At the PBEsol level, the point defect In_W (site 2 of 2) in monoclinic tungsten(VI) oxide in P2₁/c (1-in-8 replacement) (remark: doubtful) shows a net spin magnetic moment per cell of 3 μ_B.
According to PET-OMAD-S (machine-learned potential), the point defect In_Ga in La₂Cu₂Ga in P4/mbm (1-in-6 replacement) has a substitution energy of -0.1 eV.
According to HSE06, a film, in (100) orientation, of Mg₂Ru₂Sn (thickness t ≈ 10 Å (ordered-cell indices), Cd substitution at the outermost Mg sites) has a spin polarisation in the vicinity of the Fermi level of -15.15 % and a maximum site-projected spin moment of 0.817 μ_B.
According to TASK, ordered CdSe₀.₂₅Te₀.₅S₀.₂₅ in Pm has an average electron effective mass of 0.16 m0.
According to r2SCAN, the (101̄0) facet of TaNiSi in P6̄2m (t_film = 5.3 Å) has a ⟨dNN⟩ of 2.407 Å, a film thickness measured between the outermost atomic centers of 4.080 Å and a minimum atomic pair distance r_min of 2.325 Å.
According to BLYP, the point defect Bi_Nb in wolframite indium niobate (1-in-4 replacement) (remark: doubtful: it includes the strain energy of another functional's geometry) has a substitution energy of 8.5 eV.
According to r2SCAN+rVV10, the point defect Mn_Cr in CrAuF₆ in R3̄ (1-in-4 replacement) has a net spin magnetic moment per cell of 5 μ_B and a maximum site-projected spin moment of 2.661 μ_B.
At the HSE12s level, the (100) surface of Zn5S2Te3 in I-4m2 (8.2 Å film) shows an electron affinity of 3.3 eV.
When CdS0.6Te0.4 (alloy) is measured, the optical gap is 1.54 eV (film, direct allowed transition, Tauc plot). According to vdW-DF3-opt2, the point defect Cd_Te⁰ (site 1 of 2) in ordered CdS₀.₆Te₀.₄ in Cm (30-atom host supercell) (remark: doubtful) has a theoretical widest gap in the density of states around EF of 0.361 eV.
At the Stillinger-Weber (force field) level, ZnCdHg3STe4 in Cm (remark: doubtful: the cell and its end members may not have kept one structure) shows a ΔH_mix relative to Cd₂Hg₃STe₄ (R3m) and Zn₂Hg₃STe₄ (R3m) of 0.359 meV per atom.
When undoped BaHgSnS4 (Ama2) is measured, the band gap is 2.77 eV (powder). According to HSE06, Bi substituting for Sn in BaHgSnS4 in Ama2 (1 in 4) has a theoretical widest gap in the density of states around EF of 1.169 eV, a theoretical HOMO-LUMO gap of 0.834 eV, a net spin magnetic moment per cell of 1 μ_B and a maximum site-projected spin moment of 0.286 μ_B.
According to PET-OMat-S (machine-learned potential), BaAsP₂ in P1̄ has a transverse acoustic velocity vT in polycrystalline form of 2.211 km s⁻¹ and a Debye temperature from elastic constants of 245.6 K.
At the PBEsol level, the point defect Y_La in La₃HfBi₅ in P6₃/mcm (1-in-12 replacement) shows a substitution energy of 0.5 eV.
At the HISS level, Zr₂Al₂Si₂C₅ in R3̄m shows a C33 of 345.1 GPa, a C44 of 173.6 GPa and a Poisson's ratio (Voigt–Reuss–Hill average) of 0.202.
At the r2SCAN level, SrCaRhGa in R3m shows a ΔHf of -0.5 eV atom⁻¹.
According to GFN1-xTB (tight binding), ordered PtS₀.₂₅Se₁.₅Te₀.₂₅ in P1 has a density of states N(E) averaged over approximately EF ± 0.4 eV of 0.298 states/eV per atom.